Computed values

| crystal | symmetry | functional | V/N [Å3/atom] | experiment |
|---|---|---|---|---|
| Pd5Te4 | Pmm2 | DFT-r2SCAN | 23.0 | - |
| Ti2Cu2Gd2Ba2O11 | Pmc21, orthorhombic | r²SCAN+U | 12.6 | - |
| In7AuBa6O16 | I-42d, tetragonal | DFT-r2SCAN | 21.8 | - |
| Ti4C3 | Cmmm, orthorhombic | DFT-r2SCAN | 11.6 | - |
| VCs2Se3 | C2/m, monoclinic | DFT-r2SCAN | 38.1 | - |
| Sr2Br3F13 | P-1, triclinic | PBE0 | 19.9 | - |
| fluorite-type Al2Cu | - | r²SCAN+rVV10 | 15.6 | Al2Cu (I4/mcm): volume 14.96 Å³/atom (diffraction) |
| In2HgSe4 | P-42m, tetragonal | r²SCAN+rVV10 | 28.6 | In2HgSe4 (I-4): volume 28.00 Å³/atom (diffraction) |